First-principles data

Q: What does r2SCAN meta-GGA give for AgZn3GaS5 (C2221)?
A: The volume is 20.3 Å³ per atom.

Task: estimate the r2SCAN meta-GGA result for Ta2Co21B6 (Fm-3m).
Answer: volume 9.8 Å³ per atom

Task: estimate the r2SCAN meta-GGA result for Cu3ScO6 (P-3m1).
Answer: volume 10.9 Å³ per atom

Q: What does r2SCAN meta-GGA give for Fe2CuGe2 (Pmma)?
A: The volume is 13.5 Å³ per atom.
Measurements on it find a volume of 13.39 Å³/atom (diffraction).

Task: estimate the r2SCAN+rVV10 result for LiIn2AsSe2 (I-4m2).
Answer: volume 26.5 Å³ per atom

Q: What does r2SCAN meta-GGA give for Ba2Cu2S3 (C2/m)?
A: The volume is 25.9 Å³ per atom.

Task: estimate the HSE06 hybrid DFT result for beta-silver orthovanadate.
Answer: volume 15.6 Å³ per atom
When Ag3VO4 (C2/c) is measured, the volume is 14.55 Å³/atom (153 K, diffraction).

Task: estimate the HSEsol result for tetragonal double perovskite Sr2GaSbO6.
Answer: volume 11.8 Å³ per atom

Q: What does r2SCAN meta-GGA give for Sc17Ir6VO36 (P1)?
A: The volume is 11.7 Å³ per atom.

Task: estimate the HSE06+D3 result for PbHgB4C16N16 (P-3m1).
Answer: volume 17.2 Å³ per atom

Task: estimate the r2SCAN meta-GGA result for NbNi2B2 (I4/mmm).
Answer: volume 9.7 Å³ per atom

Q: What does r2SCAN+rVV10 give for ferroelectric perovskite cadmium titanate (Pna21)?
A: The volume is 10.9 Å³ per atom.
Experiment gives it a volume of 11.03 Å³/atom (diffraction).

Task: estimate the r2SCAN meta-GGA result for Sm2Ir2Ge (Immm).
Answer: volume 20.8 Å³ per atom

Task: estimate the r2SCAN+rVV10 result for TiMo3Sb4O4F36 (P1).
Answer: volume 14.1 Å³ per atom

Q: What does HSE06+D3 give for Ga35AlSe36 (P3m1)?
A: The volume is 23.6 Å³ per atom.

Task: estimate the r2SCAN meta-GGA result for TiRhZn (P-3m1).
Answer: volume 14.4 Å³ per atom

Q: What does r2SCAN meta-GGA give for Si3As4 (P-43m) (no spin)?
A: The volume is 21.6 Å³ per atom.

Q: What does r2SCAN meta-GGA give for Th2Se5 (Pbcn)?
A: The volume is 24.7 Å³ per atom.
Experiment gives it a volume of 24.07 Å³/atom (diffraction).

Task: estimate the r2SCANh result for BaHg12Cd11O24 (C2/m) (spin polarisation off).
Answer: volume 16.4 Å³ per atom

Task: estimate the r2SCAN meta-GGA result for rock-salt ZrO (Fm-3m) (no spin).
Answer: volume 12.0 Å³ per atom
In the lab, ZrO (Fm-3m) shows a volume of 12.33 Å³/atom (diffraction).

Task: estimate the r2SCAN meta-GGA result for Cd2V2O7 (cadmium pyrovanadate) (Fd-3m).
Answer: volume 11.1 Å³ per atom
Experimentally, Cd2V2O7 (P-1) has a volume of 12.79 Å³/atom (296 K, diffraction).

Task: estimate the r2SCAN+rVV10 result for Li4TiS4 (I-42m).
Answer: volume 20.1 Å³ per atom

Task: estimate the r2SCAN+rVV10 result for CrSnSe3 (R-3).
Answer: volume 23.9 Å³ per atom

Q: What does r2SCAN+rVV10 give for MgZn2Se3 (Imm2)?
A: The volume is 23.6 Å³ per atom.